DFT results

Crystal	Space group	Case	Functional	Result	measured
Cs3EuBr3Cl2	Pc	-	PBE	net spin moment 0.8 Bohr magnetons per atom	-
hexagonal Na2Li2HgAs2	P6_3/mmc	ISPIN = 1	r2SCAN	bulk modulus B0 26 GPa	-
orthorhombic V3Ir5	Amm2	-	PBE	G-modulus 157.4 GPa; modulus of elasticity in tension 401 GPa	-
SrCd2Si2	I4/mmm	-	PBEsol, quasi-harmonic to first order	average linear thermal expansion coefficient at room temperature (PBEsol) 17.4 ×10⁻⁶ K⁻¹; thermodynamic Gruneisen parameter γth from PBEsol at room temperature 1.74; axial thermal expansivity αa at room temperature using the PBEsol functional 14.6 ×10⁻⁶ K⁻¹; CTE along b at room temperature (PBEsol) 14.6 ×10⁻⁶ K⁻¹; PBEsol thermal expansion coefficient of lattice parameter c at room temperature 23.0 ×10⁻⁶ K⁻¹	-
orthorhombic Sr3Bi2Mn2O9	Fmm2	-	r2SCAN	calculated band-gap energy 0.0 eV	-
tetragonal Ba4CaCu3O8	I4/mmm	-	r2SCAN	density ρ 5.72 g cm⁻³; energy relative to the most stable decomposition products 19 meV per atom; E_coh per atom 4.93 eV per atom; DOS at EF 0.12 per eV per atom	-
rhombohedral Mn3Co4	R-3	-	r2SCAN	maximum magnetic moment on an individual atom 3.10 Bohr magnetons; net magnetization 2.18 T; abs((N_↑ − N_↓)/(N_↑ + N_↓)) at EF 77 %; min(E_non-FM) − EFM 100 meV per magnetic atom	-
orthorhombic NaCu3O2	Ibam	-	PBE	density ρ 5.12 g cm⁻³; energy relative to the most stable decomposition products 31 meV per atom; E_coh per atom 3.65 eV per atom	-
triclinic PdSeCl	P-1	-	HSE06	calculated Eg (direct) 1.47 eV	-
tetragonal Sc2TiIr5B2	P4/mbm	-	PBEsol	cell volume per atom 13 Å³/atom	-
orthorhombic Cs2Sn5Br12	Cmmm	-	r2SCAN+rVV10	density ρ 4.34 g cm⁻³; energy relative to the most stable decomposition products 56 meV per atom; E_coh per atom 3.00 eV per atom	-
hexagonal NaLaAsH	P-6m2	-	PBE	density ρ 5.05 g cm⁻³; E_coh per atom 3.34 eV per atom	-
triclinic NbMoO5	P-1	-	r2SCAN	net spin moment 0.1 Bohr magnetons per atom	-
PdTeS	Pc	-	r2SCAN+rVV10	density ρ 6.39 g cm⁻³; energy relative to the most stable decomposition products 51 meV per atom; E_coh per atom 3.64 eV per atom	-
monoclinic NaAl(AsO4)F	C2/c	-	r2SCAN	net spin moment 0.0 Bohr magnetons per atom	-
NaCaVF5	C2/m	-	r2SCAN+U	energy relative to the most stable decomposition products 37 meV per atom	-
cubic Sc2IrCu	Fm-3m	-	PBE	ΔEf -0.7 eV per atom	-
tetragonal Ce2HfO6	I4/mmm	-	r2SCAN+rVV10	ΔEf -3.7 eV per atom	-
hexagonal ScHTe	P-6m2	start: r²SCAN	GW (G₀W₀@r2SCAN)	calculated band-gap energy 1.4 eV	-
monoclinic NaMgBO3	C2/c	-	HSE06	cell volume per atom 10 Å³/atom	volume = 10.02 Å³/atom (295 K, diffraction)
monoclinic Li6CuO2(O2)4	Cm	-	PBE	density ρ 2.78 g cm⁻³; energy relative to the most stable decomposition products 43 meV per atom; E_coh per atom 3.68 eV per atom; DOS at EF 0.24 per eV per atom	-
cubic Na2In3	P4_132	-	r2SCAN	net spin moment 0.0 Bohr magnetons per atom	-
La3SbTe3	Cc	-	r2SCAN+rVV10	density ρ 6.79 g cm⁻³; E_coh per atom 5.09 eV per atom	-
cubic Ag3SO4	Fm-3m	-	r2SCAN+D4, quasi-harmonic to first order	r²SCAN orientation-averaged coefficient of linear thermal expansion at room temperature 18.4 ×10⁻⁶ K⁻¹; average Grüneisen parameter at room temperature (r2SCAN) 1.82	-